First-principles data

When Y2BiSbO8 in Cmmm is calculated with HSE06, the calculated band gap is 1.86 eV.
When trigonal Mo1 N4 Ti2 V1 in P3m1, trigonal is calculated with PBEsol, the lowest optical phonon at the zone centre (negative if imaginary) is 156.5 cm⁻¹.
We ran r2SCAN on NaKSeO4 in I-4 and found that its energy of formation is -1.49 eV per atom.
When trigonal Bi2 Ca1 Mn2 in P-3m1, trigonal is calculated with LDA (remark: not the ground state), the net moment is 1.80 μB per atom.
We ran r2SCAN on orthorhombic Sn1 Ta1 V2 in Cmcm, orthorhombic and found that its lowest optical phonon at the zone centre (negative if imaginary) is 88.82 cm⁻¹.
We ran B1WC on trigonal Au2 Ba1 Mg1 O8 V2 in P-3, trigonal and found that its calculated smallest direct gap is 3.550 eV.
When hexagonal O4 Sn3 Sr1 in P-62c, hexagonal is calculated with r2SCAN, the energy of formation is -1.83 eV per atom.
When rhombohedral Ga3 In1 Se2 Te2 in R3m, rhombohedral (-1% biaxial strain in the (0001) plane) is calculated with PET-OMat-S+D3(BJ) (machine-learned potential), the volume is 27.9 Å³ per atom.
When orthorhombic Ag1 Au1 Zr2 in Pmmm, orthorhombic is calculated with r2SCAN, the volume is 19.6 Å³ per atom.
When orthorhombic C1 Mo2 Si1 in Imm2, orthorhombic is calculated with r2SCAN (remark: doubtful: the cells may differ in a second way, such as a distortion that only some of them made, so their differences needn't come from the stated change), the resistivity at 300 K is 45.2 μΩ cm.
When rhombohedral Al1 Ga1 I6 Sn1 in R3, rhombohedral (+0.5% uniaxial strain along [1-100]) is calculated with HSE06+D3(BJ) (remark: without LO-TO splitting), the top optical phonon is 385 cm⁻¹.
We ran BLYP on monoclinic Pt2 Ru1 Sc3 in C2/m, monoclinic (remark: doubtful: the cells may differ in a second way, such as a distortion that only some of them made, so their differences needn't come from the stated change) and found that its density of states within about 0.4 eV of the Fermi level is 0.548 states/eV per atom.
In the lab, Li1 O1 (P63/mmc) at ambient pressure shows a volume of 8.47 Å³/atom (diffraction). We ran MACE-MPA-0 (machine-learned potential) on tetragonal Li1 O1 in P42/mnm, tetragonal (at 12 GPa) and found that its volume is 8.4 Å³ per atom.
We ran rMS-RPBEl on Ge3C in R3m (remark: doubtful: it includes the strain energy of another functional's geometry) and found that its energy of formation is 0.55 eV per atom.
We ran OFR2 on B2PSb in R3m and found that its calculated smallest direct gap is 1.426 eV.
Experimentally, Ga1 P1 (F-43m) has a formation enthalpy of -100 kJ/mol (298 K, thermochemical tables). When hexagonal Ga1 P1 in P63/mmc, hexagonal is calculated with LDA, the energy of formation is -0.03 eV per atom.
As measured, PtS2 (P-3m1) has a band gap of 0.95 eV. We ran PBEsol+SOC on PtS2 in P63mc and found that its calculated band gap is 0.88 eV.
We ran PBEsol on tetragonal Ir1 Pt1 Sn4 in P4/mmm, tetragonal (remark: doubtful) and found that its Drude plasma energy (along c) is 4.830 eV.
We ran GLLB-SC on hexagonal C3 Ca3 Se1 in P-6m2, hexagonal and found that its hole mass (harmonic mean over directions) is 0.851 m_e.
We ran PBEsol on tetragonal Mo1 Pd1 V2 in P4/mmm, tetragonal and found that its elastic constant C13 is 158.7 GPa, its elastic constant C33 is 320.3 GPa, its elastic constant C44 is 73.59 GPa, its Drude plasma energy (mean over directions) is 4.757 eV, its Drude plasma energy (in the basal plane) is 4.701 eV and its Drude plasma energy (along c) is 4.867 eV.
When monoclinic Hg3 Se1 Te3 Zn1 in Cm, monoclinic is calculated with Stillinger-Weber (force field), the bulk modulus is 47 GPa.
We ran HSE06 on monoclinic Mg3 S3 Se2 Zn2 in Cm, monoclinic and found that its highest zone-centre vibration of the computed cell is 362.4 cm⁻¹ and its energy of mixing from Zn5S3Se2 and Mg5S3Se2 in the Cm structure is 17.37 meV/atom.
When B1 S1 (rhombohedral layered r-B1 S1, R-3m) is measured, the highest zone-centre phonon is 1041 cm⁻¹ (powder, Raman scattering). When orthorhombic B1 S1 in Fmm2, orthorhombic is calculated with LDA (remark: without LO-TO splitting), the top optical phonon is 1023 cm⁻¹.
We ran HISS on orthorhombic Hf3 In1 V2 in Cmmm, orthorhombic and found that its volume is 20.0 Å³ per atom.